First-principles data

Within GGA-PBEsol, a Cu-on-Ni substitution (site 6 of 6) in PtNi3Ge2Si2 in Pm, #6 (16.7% Cu-doped) is found to have an a-axis length of 5.269 Å, a b-axis lattice constant of 3.503 Å, a c lattice constant of 11.67 Å, an average nearest-neighbor distance at the 10-coordinate dopant site of 2.637 Å and a relative variation of the volume per atom of 1.442 %.

Within GGA-PBEsol, a neutral Zr vacancy defect in ferroelectric orthorhombic zirconium oxide (O-rich limit, 24-atom supercell) is found to have a defect formation energy of 5.70 eV.

A neutral O vacancy defect (site 4 of 6) in Hf3ZrO8 in Pmm2, #25 (vs. pure elements, 24 atoms/cell) was studied in GGA-PBE, where its defect formation energy equals 5.83 eV.

Within GGA-PBEsol, CsHgBr3 in P63/mmc, #194 is found to have a volume of 34.6 Å³/atom. In experiments on CsHgBr3 (P32), the volume is 37.04 Å³/atom (296 K, diffraction).

Within r²SCAN, LuYO3 in Cm is found to have a volume of 13.4 Å³/atom.

Within GGA-PBE, KRbNiO2 in Cmcm, #63 is found to have a volume of 22.3 Å³/atom.

Within SevenNet-0 (machine-learned potential), a Hg-on-Pb substitution in altaite (lead monotelluride) (substitution level 1/16) is found to have an energy of substitution of 0.90 eV.

A neutral W vacancy (site 3 of 4) in W4SSe7 in P3m1 (36-atom cell) was studied in PBE+D3(BJ), where its average displacement of first-nearest-neighbor atoms away from the defect site equals 0.012 Å and its greatest distance moved by any host atom equals 0.151 Å.